Within GFN1-xTB (tight binding), SiSn [Pmma] (-2% uniaxial strain along [010]) (remark: without LO-TO splitting) is found to have a highest zone-center phonon of 460 cm-1.
Within PET-OMat-S (machine-learned potential), Ru2NiSi6 [I4/mmm, no. 139] (remark: without LO-TO splitting) is found to have a highest zone-center phonon of 335 cm-1.
ordered In0.5Ga0.5N [P-4m2, no. 115] was studied in DFT (PBE) (remark: without LO-TO splitting), where its highest zone-center phonon equals 588 cm-1.
B2 RuAl [Pm-3m, no. 221] (-1.6% axial strain in the [001] direction) was studied in PET-MAD-S 1.6 (machine-learned potential) (remark: without LO-TO splitting), where its highest zone-center phonon equals 326 cm-1.
Within GFN1-xTB (tight binding), B2NAs [P-6m2, no. 187] (remark: doubtful: it relaxed to a cell whose proportions differ from the given one's by over 8%; without LO-TO splitting) is found to have a highest zone-center phonon of 1282 cm-1.
A 2D sheet of MoS2 (lattice fixed to that of MoSe2) was studied in DFT (PBE) (remark: without LO-TO splitting), where its highest zone-center phonon equals 436 cm-1.
Within MACE-MPA-0 (machine-learned potential), Y2ScAlO6 [P-6m2, no. 187] ((0001) biaxial strain, ε = +0.5%) (remark: without LO-TO splitting) is found to have a highest zone-center phonon of 820 cm-1.
Within GFN1-xTB (tight binding), rock-salt InP [Fm-3m, no. 225] (remark: without LO-TO splitting) is found to have a highest zone-center phonon of 237 cm-1. Experiment gives InP (zinc blende, F-43m) a highest zone-centre phonon of 305 cm⁻¹ (single crystal, 300 K, Raman scattering).
LiScO2 [Pnma, no. 62] was studied in DFT (PBEsol) (remark: without LO-TO splitting), where its highest zone-center phonon equals 683 cm-1.
Ba2AlNbO6 [Fm-3m, no. 225] was studied in PBE+D3(BJ) (remark: without LO-TO splitting), where its highest zone-center phonon equals 751 cm-1.
TiHfCN [P4/mmm, no. 123] was studied in DFT (PBEsol) (remark: without LO-TO splitting), where its highest zone-center phonon equals 620 cm-1.
Within MACE-MPA-0 (machine-learned potential), Ta7W [Im-3m, no. 229] (remark: without LO-TO splitting) is found to have a highest zone-center phonon of 158 cm-1.
Within MACE-MPA-0 (machine-learned potential), NbTi2Si6 [C222, no. 21] (remark: without LO-TO splitting) is found to have a highest zone-center phonon of 397 cm-1.
Within PET-OMAD-S (machine-learned potential), LuH2Cl [P6/mmm] (on the lattice of YH2Cl) (remark: without LO-TO splitting) is found to have a highest zone-center phonon of 1128 cm-1.
Within CHGNet 0.3.0 (machine-learned potential), ordered Sn0.125Si0.375Ge0.5 [Amm2, no. 38] ((001) biaxial strain, ε = -1%) (remark: without LO-TO splitting) is found to have a highest zone-center phonon of 267 cm-1.
rock-salt TaC [Fm-3m] was studied in PET-OMat-S (machine-learned potential) (remark: without LO-TO splitting), where its highest zone-center phonon equals 518 cm-1.
Within MACE-MPA-0 (machine-learned potential), ordered Hf0.875Zr0.125N [P-6m2, no. 187] (remark: without LO-TO splitting) is found to have a highest zone-center phonon of 587 cm-1.
Within MACE-MPA-0+D3(BJ) (machine-learned potential), Mg2SnTe3 [Immm] (remark: without LO-TO splitting) is found to have a highest zone-center phonon of 199 cm-1.
Within Tersoff (force field), ordered Si0.5Ge0.5 [P3m1, no. 156] ((0001) biaxial strain, ε = +1%) (remark: without LO-TO splitting) is found to have a highest zone-center phonon of 499 cm-1. In experiments on Si0.5Ge0.5 (diamond-type random alloy, Fd-3m), the highest zone-centre phonon is 490 cm⁻¹ (film, 300 K, Raman scattering).
Within SevenNet-0 (machine-learned potential), Ni2PCl [P-4m2, no. 115] (remark: doubtful: it relaxed to a cell whose proportions differ from the given one's by over 8%; without LO-TO splitting) is found to have a highest zone-center phonon of 486 cm-1.
Within MS2, a 2D sheet of MoSe2 (+3% in-plane biaxial strain) (remark: without LO-TO splitting) is found to have a highest zone-center phonon of 349 cm-1.
Within MACE-MPA-0 (machine-learned potential), Au2InSn2Sb [P-4m2, no. 115] (remark: without LO-TO splitting) is found to have a highest zone-center phonon of 128 cm-1.
alpha-LiAlO2 [R-3m, no. 166] ((0001) biaxial strain, ε = +2.4%) was studied in DFT (PBEsol) (remark: without LO-TO splitting), where its highest zone-center phonon equals 685 cm-1.
GeSi4C5 [I-4m2] was studied in DFT (PBE) (remark: without LO-TO splitting), where its highest zone-center phonon equals 899 cm-1.